{"compound": "HfNb2", "space_group": "Cmmm", "system": "on the lattice of TaNb2", "method": "HSE06", "remark": "without LO-TO splitting", "ω_max(Γ) [cm-1]": 229}
{"compound": "Ga₄Se₂TeS₃", "space_group": "P1", "method": "BLYP", "remark": "doubtful: it includes the strain energy of another functional's geometry", "enthalpy of formation [eV atom⁻¹]": -0.52}
{"compound": "Sn₃SiO₈", "space_group": "R-3", "method": "HSE06", "calculated min. direct gap [eV]": 3.166, "harmonic average of the effective mass of holes over crystal directions [m_e]": 1.822}
{"compound": "LaCuAl₃", "space_group": "I4mm", "method": "SOGGA", "enthalpy of formation [eV atom⁻¹]": -0.45}
{"compound": "Al₅As₂Sb₃", "space_group": "I-4m2", "method": "PBEsol", "enthalpy of formation [eV atom⁻¹]": -0.22}
{"compound": "YNbAl₄", "space_group": "F-43m", "method": "MACE-MPA-0 (machine-learned potential)", "bulk modulus B [GPa]": 125}
{"compound": "SrCaAg2Zn2Si4", "space_group": "C222", "method": "MACE-MPA-0 (machine-learned potential)", "bulk modulus B [GPa]": 66}
{"compound": "V3Cr2W7", "space_group": "Immm", "system": "+3.6% biaxial strain in the (100) plane, other dimensions held", "method": "HSE06", "calculated electronic band gap [eV]": 0.00}
{"compound": "NaAgCdGeSe₄", "space_group": "I-4", "system": "+1% uniaxial strain along [100]", "method": "evGW@r2SCAN", "calculated min. direct gap [eV]": 2.199}
{"compound": "CsTlIn₂Cl₄", "space_group": "P2/m", "method": "r2SCAN", "volume per atom [Å³ per atom]": 35.3}
{"compound": "BaCu₂S₂", "space_group": "I4₁/amd", "system": "-1% biaxial strain in the (001) plane", "method": "AM05", "calculated electronic band gap [eV]": 1.50, "expt.": "unstrained BaCu2S2 (phase not stated): band gap 2.3 eV"}
{"compound": "β-MoNi₄", "system": "+3% biaxial strain in the (001) plane", "method": "PBEsol", "volume per atom [Å³ per atom]": 11.5, "expt.": "unstrained MoNi4 (I4/m): volume 11.66 Å³/atom (diffraction)"}
{"compound": "MoAl", "space_group": "Cmmm", "method": "HSE06", "remark": "doubtful: it includes the strain energy of another functional's geometry", "enthalpy of formation [eV atom⁻¹]": -0.15}
{"compound": "Ru₃WO₈", "space_group": "Immm", "method": "HSE12", "remark": "doubtful", "calculated electronic band gap [eV]": 0.93}
{"compound": "ScZrRuCo", "space_group": "P4mm", "system": "-1.2% biaxial strain in the (100) plane", "method": "HSE06", "remark": "without LO-TO splitting", "ω_max(Γ) [cm-1]": 330}
{"compound": "Cs₂Na₂Mg₄AsP₃", "space_group": "I4mm", "method": "LDA", "CsNaMg₂P₂–CsNaMg₂As₂ mixing energy (P4mm endmembers as reference) [meV/atom]": -3.302}
{"compound": "Sr₂LaTaO₆", "space_group": "C2/m", "method": "WC", "remark": "doubtful: it includes the strain energy of another functional's geometry", "enthalpy of formation [eV atom⁻¹]": -3.14}
{"compound": "RbNaZn₂As₂", "space_group": "P-3m1", "method": "HSE06", "density ρ [g/cc]": 4.260, "mean NN distance [Å]": 2.771, "lattice parameter a [Å]": 4.224, "c [Å]": 9.817, "⟨d⟩ from the As site to its 3 NNs [Å]": 2.441}
{"compound": "In₄AlAs₅", "space_group": "Imm2", "method": "r2SCAN", "harmonic average of the effective mass of holes over crystal directions [m_e]": 0.091}
{"compound": "Sb₃AlN₃P", "space_group": "P3m1", "method": "PBEsol", "electronic density of states near the Fermi level (within about 0.2 eV) [states/eV per atom]": 0.225}
{"compound": "Gd₃ScC", "space_group": "Pm-3m", "method": "TM", "calculated electronic band gap [eV]": 0.00}
{"compound": "CuSbAs₂", "space_group": "I-42d", "method": "HISS", "remark": "doubtful", "calculated electronic band gap [eV]": 0.32}
{"compound": "Ag₂HgSiS₄", "space_group": "I-42m", "method": "PET-OMat-S (machine-learned potential)", "bulk modulus B [GPa]": 55}
{"compound": "Sc2TeS", "space_group": "P63/mmc", "system": "-3.6% biaxial strain in the (0001) plane", "method": "HSE06", "electronic density of states near the Fermi level (within about 0.2 eV) [states/eV per atom]": 0.191, "E_strain [meV/atom]": 26.54, "average in-plane stress (σxx + σyy)/2 (tensile > 0) [GPa]": -5.834}